Simulation summary

Task: estimate the PBEsol result for Co$_4$PtNi in P6/mmm (at 12 gigapascals).
Answer: DOS near E$_F$ (about ±0.2 eV) 1.028 states/eV per atom, spin polarization P close to the Fermi level -74.57 % and maximum local spin moment 1.736 Bohr magnetons

Task: estimate the HSE06 result for Sc$_2$NiZn in Fm$\bar{3}$m.
Answer: DOS near E$_F$ (about ±0.2 eV) 0.514 states/eV per atom and average v$_F$ 6.015 10⁵ m/s

Q: What does HSE06 give for Ge$_4$C in C2/m?
A: The DOS near E$_F$ (about ±0.2 eV) is 0.025 states/eV per atom.

Task: estimate the PBEsol result for EuRhSi in P4/nmm.
Answer: DOS near E$_F$ (about ±0.2 eV) 1.199 states/eV per atom, spin polarization P close to the Fermi level 54.92 %, G$_{Hill}$ 49.12 GPa, Young's modulus (Voigt–Reuss–Hill average) 121.0 GPa, C11 169.9 GPa and C12 68.37 GPa

Q: What does r²SCAN give for SrNiAgZn$_2$ in Cmcm?
A: The DOS near E$_F$ (about ±0.2 eV) is 0.510 states/eV per atom.

Task: estimate the r²SCAN result for HfZr$_2$VN$_4$ in P$\bar{6}$m2.
Answer: DOS near E$_F$ (about ±0.2 eV) 0.464 states/eV per atom

Task: estimate the LDA result for Ta$_2$RuN in P$\bar{6}$m2.
Answer: DOS near E$_F$ (about ±0.2 eV) 0.876 states/eV per atom and average v$_F$ 3.010 10⁵ m/s

Task: estimate the r2SCAN+rVV10 result for CuAsS in Pmn2$_1$.
Answer: DOS near E$_F$ (about ±0.2 eV) 0.330 states/eV per atom

Q: What does r²SCAN give for hexagonal Pd2Ge in P-62m (+1% biaxial strain in the (0001) plane)?
A: The DOS near E$_F$ (about ±0.2 eV) is 0.234 states/eV per atom, the strain-induced change in total energy is 1.402 meV per atom and the average in-plane stress (σ$_{xx}$ + σ$_{yy}$)/2 (tensile > 0) is 1.363 GPa.

Q: What does r²SCAN give for Pd$_5$ZnSe in P4/mmm?
A: The DOS near E$_F$ (about ±0.2 eV) is 0.281 states/eV per atom.

Q: What does r²SCAN give for Sr$_2$NbO$_4$ in I4/mmm (+2% strain along [110], no Poisson relaxation)?
A: The DOS near E$_F$ (about ±0.2 eV) is 0.434 states/eV per atom, the strain-induced change in total energy is 3.659 meV per atom and the longitudinal stress in uniaxial tension (+) or compression (−) is 3.900 GPa.

Q: What does MS2 give for A15 Ti$_3$Pt (+2% (111) biaxial strain)?
A: The DOS near E$_F$ (about ±0.2 eV) is 1.196 states/eV per atom.

Q: What does HSE06 give for Cu$_2$PbTe$_3$ in Imm2?
A: The DOS near E$_F$ (about ±0.2 eV) is 0.107 states/eV per atom.

Task: estimate the r2SCAN+rVV10 result for CoNi$_2$Al$_3$ in P4/mmm.
Answer: DOS near E$_F$ (about ±0.2 eV) 0.447 states/eV per atom

Task: estimate the HSEsol result for CuInAg in P2$_1$/m (keeping the CuInSn lattice).
Answer: DOS near E$_F$ (about ±0.2 eV) 0.298 states/eV per atom

Q: What does HSE06 give for VWCN in Pm?
A: The DOS near E$_F$ (about ±0.2 eV) is 0.067 states/eV per atom.

Task: estimate the optB88-vdW result for MoV2S6 in R-3.
Answer: DOS near E$_F$ (about ±0.2 eV) 0.637 states/eV per atom

Task: estimate the LDA result for MoNiAl$_2$ in P4mm.
Answer: DOS near E$_F$ (about ±0.2 eV) 0.504 states/eV per atom and average v$_F$ 4.276 10⁵ m/s

Q: What does PBEsol give for RuCuSn in P4/nmm?
A: The DOS near E$_F$ (about ±0.2 eV) is 0.847 states/eV per atom, the G$_{Hill}$ is 47.52 GPa, the Young's modulus (Voigt–Reuss–Hill average) is 130.0 GPa, the C11 is 184.9 GPa, the C12 is 156.0 GPa and the C13 is 140.8 GPa.

Q: What does HSE12 give for PdGaO$_2$ in R$\bar{3}$m?
A: The DOS near E$_F$ (about ±0.2 eV) is 0.071 states/eV per atom.

Task: estimate the HSE12s result for HfNi$_5$ in Cmmm (keeping the HfPd$_5$ lattice).
Answer: DOS near E$_F$ (about ±0.2 eV) 0.498 states/eV per atom, spin polarization P close to the Fermi level -22.16 % and maximum local spin moment 1.019 Bohr magnetons

Task: estimate the PBEsol result for Be$_4$IrTl in F$\bar{4}$3m.
Answer: DOS near E$_F$ (about ±0.2 eV) 0.184 states/eV per atom, G$_{Hill}$ 67.09 GPa, Young's modulus (Voigt–Reuss–Hill average) 177.3 GPa, C11 273.9 GPa, C12 111.4 GPa and C44 59.00 GPa

Task: estimate the WC result for TiRuCN in I-4m2.
Answer: DOS near E$_F$ (about ±0.2 eV) 0.704 states/eV per atom

Q: What does HSE12s give for Pt$_2$CuGa in P4/mmm?
A: The DOS near E$_F$ (about ±0.2 eV) is 0.183 states/eV per atom and the average v$_F$ is 6.395 10⁵ m/s.

Q: What does HSE06 give for NiCuAs$_2$ in P$\bar{3}$m1?
A: The DOS near E$_F$ (about ±0.2 eV) is 0.264 states/eV per atom, the average v$_F$ is 8.568 10⁵ m/s, the G$_{Hill}$ is 25.89 GPa, the Young's modulus (Voigt–Reuss–Hill average) is 72.13 GPa, the C11 is 158.0 GPa and the C12 is 132.0 GPa.

Task: estimate the PBEsol result for CaPdZnGa in R3m.
Answer: DOS near E$_F$ (about ±0.2 eV) 0.501 states/eV per atom, average v$_F$ 6.016 10⁵ m/s, G$_{Hill}$ 28.31 GPa, Young's modulus (Voigt–Reuss–Hill average) 73.53 GPa, C11 146.5 GPa and C12 75.64 GPa

Experiment gives Ni0.5Pt0.5 (alloy, Fm-3m) an ordered moment of 0.28 μB (for Ni, magnetic diffuse neutron scattering).
Q: What does PBEsol+SOC give for PtNi in R-3m?
A: The DOS near E$_F$ (about ±0.2 eV) is 1.515 states/eV per atom, the maximum local spin moment is 0.753 Bohr magnetons and the max. abs. orbital moment on a single atom is 0.057 Bohr magnetons.

Q: What does r²SCAN give for SrScSb in I4/mmm?
A: The DOS near E$_F$ (about ±0.2 eV) is 1.122 states/eV per atom.

Q: What does PBEsol give for In3SbSe2 in I4/mmm (+2.4% uniaxial strain along [110])?
A: The DOS near E$_F$ (about ±0.2 eV) is 0.328 states/eV per atom, the strain-induced change in total energy is 3.693 meV per atom and the longitudinal stress in uniaxial tension (+) or compression (−) is 1.905 GPa.

Task: estimate the optB88-vdW result for Sn6SiC in P3m1.
Answer: DOS near E$_F$ (about ±0.2 eV) 0.244 states/eV per atom, G$_{Hill}$ 22.42 GPa, Young's modulus (Voigt–Reuss–Hill average) 57.19 GPa, C11 69.71 GPa, C12 30.59 GPa and C13 21.87 GPa

Q: What does HSE06 give for NbAu$_3$ in P4/mmm?
A: The DOS near E$_F$ (about ±0.2 eV) is 0.458 states/eV per atom, the average v$_F$ is 7.340 10⁵ m/s, the G$_{Hill}$ is 45.91 GPa, the Young's modulus (Voigt–Reuss–Hill average) is 126.0 GPa, the C11 is 224.3 GPa and the C12 is 125.5 GPa.

Task: estimate the HSE06 result for Zr$_4$CuZn in P4/mmm (keeping the Ti$_4$CuZn lattice).
Answer: DOS near E$_F$ (about ±0.2 eV) 0.651 states/eV per atom